compound & space group & system & experimental value & method & remark & result \\
\hline
ordered KTaSe$_{1.5}$S$_{0.5}$ & #156 & - & - & MS-B86bl & - & volume 22.3 Å3/atom \\
HfOSe & #129 & (110)-plane biaxial strain: -1.5% & - & HSE06 & - & calculated energy band gap 1.50 eV \\
GdAlH$_6$ & #166 & - & - & HSE06 & doubtful: it includes the strain energy of another functional's geometry & formation energy -0.32 eV/atom \\
C$_{13}$H$_{11}$Br$_2$N$_2$Sb & #8 & (001)-plane biaxial strain: -0.8% & unstrained C13H11Br2N2Sb (Cm): volume = 12.23 Å³/atom (120 K, diffraction) & r2SCAN & - & volume 13.0 Å3/atom \\
PtV$_2$S$_6$ & #12 & +2% [010] uniaxial strain & - & rVV10 & - & volume 18.4 Å3/atom \\
Cs$_2$CAs$_2$ & #139 & - & - & r2SCAN & without LO-TO splitting & highest phonon wavenumber at q = 0 (without LO–TO splitting) 1111 cm-1 \\
EuCuSF & #129 & +2% [001] uniaxial strain & unstrained EuCuSF (P4/nmm): volume = 16.85 Å³/atom (diffraction) & PET-OMat-S (machine-learned potential) & - & volume 16.8 Å3/atom \\
Mg4PdZn2 & R-3m & - & - & r2SCAN & - & density ρ 4.297 g/cm^3; mean distance to the closest neighbouring atom 2.717 angstrom; unit-cell edge length a 4.537 angstrom; lattice constant c 21.75 angstrom; mean distance d$_{avg}$ of the 11 nearest atoms from the Zn site 2.865 angstrom \\
Y$_2$PbC & #194 & - & - & MS0 & - & volume 22.9 Å3/atom \\
InSnO$_3$ & #162 & (0001)-plane biaxial strain: -2.4% & - & r2SCAN & - & (0001) out-of-plane strain 2.410 % \\
YSc$_2$SiC & #123 & - & - & HSE06 & - & K$_0$ 106 GPa \\
GaScB2N4 & I-4m2 & - & - & HSE06 & - & calculated minimum direct energy gap 2.108 eV \\
Ni$_3$Au$_2$Zn$_3$ & #115 & -0.75% [001] uniaxial strain & - & CHGNet 0.3.0 (machine-learned potential) & - & volume 13.8 Å3/atom \\
KRhSe2 & R-3m & - & - & mBJ & - & m$_h$* (harmonic average over directions) 1.461 m_0 \\
ZrSnSe$_2$S$_2$ & #81 & (110)-plane biaxial strain: +1.6% & - & vdW-DF-C09 & - & strain energy per atom 1.921 meV atom⁻¹; half-trace of the in-plane stress tensor (compression negative) 0.709 GPa \\
ordered Zr$_{0.5}$Ti$_{1.5}$B & #1 & ordering with P1 symmetry, 41% of pairs unlike & - & PBEsol & - & volume 13.6 Å3/atom \\